DFT results

In the lab, LaBa2NbO6 (C2/m) shows a volume of 15.61 Å³/atom (300 K, diffraction). When LaBa₂NbO₆ in P4/mmm is calculated with SevenNet-l3i5 (machine-learned potential), the cell volume per atom is 17.0 Å³/atom.